TiV3CoPd3Si4 (Pm, No. 6)
functional: SevenNet-l3i5 (machine-learned potential)
volume per atom: 13.9 Å3/atom

Ni4MgMnSn2 (P4/mmm, No. 123)
functional: DFT-PBE
volume per atom: 14.3 Å3/atom

InGa3P2As2 (Fmm2, No. 42)
functional: DFT-r2SCAN
volume per atom: 22.8 Å3/atom

MoSeTe (P-3m1, No. 164)
functional: DFT (LDA)
volume per atom: 21.5 Å3/atom

zinc-blende AlAs
functional: DFT-PBEsol
volume per atom: 22.9 Å3/atom
experiment: volume = 22.67 Å³/atom (diffraction)

Ga2TeSe (R3m, No. 160)
functional: PBEsol+D3
volume per atom: 26.4 Å3/atom

α-cristobalite SiO2
functional: DFT (LDA)
volume per atom: 13.8 Å3/atom
experiment: volume = 14.36 Å³/atom (301 K, diffraction)

C40 CrSi2 (P6222)
functional: MACE-MPA-0 (machine-learned potential)
volume per atom: 11.9 Å3/atom
experiment: volume = 12.02 Å³/atom (diffraction)

ZnCdAl4Se8 (C2, No. 5)
functional: PBEsol+D3
volume per atom: 23.6 Å3/atom

TiNbGeSi3 (C2)
functional: DFT-PBEsol
volume per atom: 14.5 Å3/atom

TaGe2 (P6222, No. 180)
functional: DFT-PBEsol
volume per atom: 15.8 Å3/atom
experiment: volume = 15.79 Å³/atom (diffraction)

AlSb (F-43m)
functional: PET-OMAD-S+D3(BJ) (machine-learned potential)
volume per atom: 28.2 Å3/atom
experiment: volume = 28.86 Å³/atom (diffraction)

MoSSe (Pnma, No. 62)
functional: r2SCAN+D3(BJ)-ATM
volume per atom: 19.6 Å3/atom

K2Hg7 (P-3m1, No. 164)
functional: MACE-MPA-0 (machine-learned potential)
volume per atom: 32.2 Å3/atom

RuCuAl2 (P4/mmm, No. 123)
functional: DFT (LDA)
volume per atom: 12.8 Å3/atom

Cs2Pd3Se4 (Fmmm, No. 69)
functional: DFT-r2SCAN
volume per atom: 29.6 Å3/atom